Simulation summary

Crystal & Space group & Case & measured & Theory & Remark & Result \\
\hline
tetragonal HfTa2Ru3 & P4/mmm, #123 & same cell size and shape as HfZr2Ru3 & - & MS2 & - & mean density of states in a window of roughly ±0.2 eV centred on E_F 1.308 states/eV per atom \\
tetragonal CaAg2Ge2 & I4/mmm, #139 & - & - & WC & doubtful: it includes the strain energy of another functional's geometry & formation enthalpy -0.35 eV/atom \\
trigonal B2Al4P5As & P3m1, #156 & under biaxial strain of +0.75% in the (0001) plane & - & AM05 & - & calculated E_gap 0.60 eV \\
tetragonal Ca2La4PdPt5 & I4/mmm, #139 & - & - & DFT (r2SCAN) & - & formation enthalpy -1.05 eV/atom \\
tetragonal TiNbMn2 & P4/mmm, #123 & - & - & DFT (PBEsol) & - & lowest zone-center optical phonon frequency (negative if imaginary) 136.1 1/cm \\
tetragonal ordered Zr0.5Ti1.5Ge & I4mm, #107 & - & - & optB88-vdW & - & mean density of states in a window of roughly ±0.2 eV centred on E_F 0.994 states/eV per atom \\
MoB3 & R-3m & - & - & DFT (PBEsol) & - & formation enthalpy -0.35 eV/atom \\
orthorhombic MoRh & Cmmm, #65 & - & - & TM & - & mean density of states in a window of roughly ±0.2 eV centred on E_F 0.939 states/eV per atom; average v_F 3.411 10⁵ m/s \\
monoclinic Ta2NbCN2 & Pm, #6 & - & - & PET-OMAD-S (machine-learned potential) & - & formation enthalpy -0.96 eV/atom \\
orthorhombic Ti6Mn3Tl2In & Cmmm, #65 & - & - & DFT (LDA) & doubtful: it includes the strain energy of another functional's geometry & formation enthalpy -0.19 eV/atom \\
GeBr4 & I-42m & - & GeBr4 (P21/c): volume 34.68 Å³/atom (93 K, diffraction) & r2SCAN+D3(BJ) & - & V/N 34.6 Å^3/atom \\
tetragonal AGSe & P-4m2, #115 & - & AgGaSe2 (chalcopyrite, I-42d): Debye temperature 156 K & DFT (PBEsol) & - & elastic tensor component C44 24.12 GPa; ν_VRH 0.363; polycrystalline longitudinal elastic wave velocity v_l 3.837 km/s; polycrystalline transverse sound velocity 1.780 km/s; θ_D from the mean sound velocity 206.0 K \\
hexagonal Ti4AlO2S & P-6m2, #187 & - & - & MACE-MPA-0 (machine-learned potential) & doubtful: it relaxed to a cell whose proportions differ from the given one's by over 8% & V/N 12.7 Å^3/atom \\
orthorhombic In4NSb3 & Amm2, #38 & - & - & PET-MAD-S 1.6 (machine-learned potential) & - & lowest zone-center optical phonon frequency (negative if imaginary) 26.93 1/cm \\
orthorhombic TaPd2 & Immm, #71 & (001) biaxial strain, ε_∥ = +3.6%, ε_⊥ = 0 & - & hybrid DFT (HSE06) & - & calculated E_gap 0.00 eV \\
triclinic MgGa2TeSe3 & P1, #1 & - & - & hybrid DFT (HSE06) & doubtful: it includes the strain energy of another functional's geometry & mixing enthalpy with respect to I-4 MgGa2Te4 and I-4 MgGa2Se4 9.194 meV/atom \\
TiMoCo6 & P4/mmm & - & - & BLYP & - & mean density of states in a window of roughly ±0.2 eV centred on E_F 0.921 states/eV per atom \\
BaBiO2I & I4mm & - & - & r2SCAN+D4 & without LO-TO splitting & ω_max(Γ) 402 1/cm \\
orthorhombic SnGe8Si3 & Pmm2, #25 & - & - & GFN1-xTB (tight binding) & - & V/N 24.2 Å^3/atom \\
monoclinic ordered Li2Te0.5Se0.5S2 & C2/m, #12 & - & - & DFT (PBEsol) & - & lowest zone-center optical phonon frequency (negative if imaginary) -72.76 1/cm; relative permittivity ε_r (electronic contribution, averaged over directions) 11.35; mean long-wavelength refractive index 3.369 \\
trigonal ordered Ba0.5Ca0.5AuAg & P-3m1, #164 & - & - & r2SCAN+D3(BJ) & - & mean density of states in a window of roughly ±0.2 eV centred on E_F 0.290 states/eV per atom \\
KSbTe2 & C2/c & - & - & DFT (r2SCAN) & - & mean bond length between the Te site and its 2 nearest neighbours 2.968 angstrom \\
Zn4OTe3 & P-43m & +3% biaxial strain in the (001) plane, other dimensions held & - & DFT (PBEsol) & - & lowest zone-center optical phonon frequency (negative if imaginary) 54.37 1/cm \\
NiCu2Al & I4/mmm & - & - & hybrid DFT (HSE06) & - & V/N 11.9 Å^3/atom \\